With r2SCAN, we obtain for VCoGe (space group Pnma) a volume of 13 Å³/atom.
Calculations on Th2IBrCl6 (space group C2) with r²SCAN+rVV10 yield a net magnetic moment of 0.0 μB/atom.
With r2SCAN, we obtain for MgBe5SiC4 (space group P-42m) a density of 2.60 g/cm³ and a cohesive energy of 4.84 eV/atom.
With PBE, we obtain for ZrGa4 (space group I4/mmm) (no spin) a shear modulus of 42 GPa and a Young's modulus of 107 GPa.
Calculations on HfZr2Se4S2 (space group P-3m1) with r²SCAN+rVV10 yield a net magnetic moment of 0.0 μB/atom.
With r²SCANh, we obtain for YMgInCl6 (space group P312) a computed band gap of 4.3 eV.
With PBE, we obtain for Sr4PbFe3O12 (space group Im-3) a density of 6.00 g/cm³, an energy above competing phases of 78 meV/atom, a cohesive energy of 4.92 eV/atom and a states at Fermi level of 0.12 per eV per atom.
Calculations on barium borophosphate (space group P3_121) with DD-r²SCANH with spin-orbit coupling yield a computed band gap of 9.7 eV.
Calculations on CuUN2 (space group R-3m) with r2SCAN yield a net magnetic moment of 0.0 μB/atom.
With r²SCAN+rVV10, we obtain for TaTe2Br6 (space group P-1) a formation energy of -0.8 eV/atom.
Calculations on FeScNbO6 (space group P1) with r²SCAN+U yield a density of 4.35 g/cm³ and an energy above competing phases of 148 meV/atom.
With HSE06, we obtain for defect chalcopyrite cadmium aluminum selenide a computed least direct gap of 3.07 eV, a density of 4.36 g/cm³ and an energy above competing phases of -21 meV/atom. In experiments on it, the band gap is 3.08 eV (13 K, optical energy gap) and the density is 4.54 g/cm³ (tetragonal, chalcopyrite type, calculated from X-ray cell).
Calculations on Rh2O3(II)-type Fe2O3 (space group Pbcn) with r²SCAN+U+rVV10 yield a density of 5.42 g/cm³ and an energy above competing phases of 54 meV/atom. Experimentally, Fe2O3 (R-3c) has a density of 5.3 g/cm³ (native mineral).
Calculations on CaMgPd (space group Pnma) with r2SCAN yield a volume of 22 Å³/atom.
With r2SCAN, we obtain for RuAt2 (space group Fd-3m) a density of 8.83 g/cm³ and an energy above competing phases of 144 meV/atom.
Calculations on Na2GeTeO6 (space group P2_1/c) with r2SCAN yield a net magnetic moment of 0.0 μB/atom.
Calculations on CrMnGaC (space group R3m) with PBE yield a largest atomic moment of 1.76 μB, a size of the spin polarisation at Fermi level of 90 % and a lead of parallel spins over the best other order of 12 meV per magnetic atom.
With r2SCAN, we obtain for TiFe5 (space group F-43m) a density of 7.10 g/cm³, an energy above competing phases of 5 meV/atom, a cohesive energy of 4.77 eV/atom and a states at Fermi level of 0.41 per eV per atom.
With r²SCAN+rVV10, we obtain for CoMnS2 (space group P3m1) a formation energy of -0.8 eV/atom.
With r²SCAN+rVV10, we obtain for Hg2AlBr4 (space group P-1) a lattice energy of 320.9 kJ/mol.
With r²SCAN+rVV10, we obtain for TlReOCl5 (space group C2) a computed band gap of 1.0 eV.
Calculations on potassium triborate (space group C2) with HSE06 yield a computed least direct gap of 6.73 eV and a density of 2.27 g/cm³.
With r2SCAN, we obtain for TlRaAlF6 (space group P4/nmm) a volume of 16 Å³/atom.
With r²SCAN+U, we obtain for Sr3Cr2O5 (space group Immm) a density of 5.16 g/cm³.
With r²SCAN+rVV10, we obtain for MnGaGe (space group P4/nmm) a volume of 15 Å³/atom.
With r²SCAN+U, we obtain for NaPdCrF6 (space group P4_2nm) a spin polarisation of a current along its best direction of 0.0 %, a largest altermagnetic splitting of 0.00 eV, a mean altermagnetic splitting of 0.000 eV and a lead of the best altermagnetic order over the best other of -2.3 meV per magnetic atom.
Calculations on Rb3Cd2As2F13 (space group C2/m) with r2SCAN yield a computed band gap of 4.3 eV.
Calculations on TlFeMoF6 (space group I-4m2) with r²SCAN+U yield a largest atomic moment of 3.47 μB and a magnetisation of 0.00 T.
With r2SCAN, we obtain for YPtGa (space group P-62m) a bulk modulus of 119 GPa.
With r2SCAN, we obtain for UB2N (space group R-3m) a largest atomic moment of 2.10 μB, a magnetisation of 0.00 T, a size of the spin polarisation at Fermi level of 0.0 % and a lead of parallel spins over the best other order of -52 meV per magnetic atom.
With r²SCAN+U, we obtain for CsAlVF6 (space group Imma) (remark: the magnetic order is undecided) a largest atomic moment of 2.27 μB, a magnetisation of 0.26 T and a lead of parallel spins over the best other order of 0.0 meV per magnetic atom.
With r2SCAN, we obtain for Heusler UPd2In a largest atomic moment of 2.33 μB, a magnetisation of 0.00 T, a size of the spin polarisation at Fermi level of 0.0 % and a lead of parallel spins over the best other order of -61 meV per magnetic atom.